First-principles data

1. SbSe5 in P2/m: r²SCAN-L formation energy 0.01 eV/atom
2. Hf2TeSeS8 in P-1: r²SCAN+D3(BJ) formation energy -0.86 eV/atom
3. MgAu2Zn in P4/mmm: r2SCAN meta-GGA formation energy -0.41 eV/atom
4. RbKZn2P2 in P-3m1: DFT (PBEsol) formation energy -0.43 eV/atom
5. Cu5Ge in C2/m: r²SCAN+SOC formation energy 0.02 eV/atom
6. CuAu-type CuInS2: r²SCAN+D3(BJ) formation energy -0.69 eV/atom; vs expt.: CuInS2 (I-42d): formation enthalpy = -222 kJ/mol (give or take 0.034, from 902 to 1,110 K, by Knudsen-cell mass spectrometry)
7. RhPtNiAl3 in P4mm: DFT-LDA formation energy -0.92 eV/atom
8. Ca2Au2SeTeF2 in P4mm: vdW-DF3-opt2 formation energy -1.91 eV/atom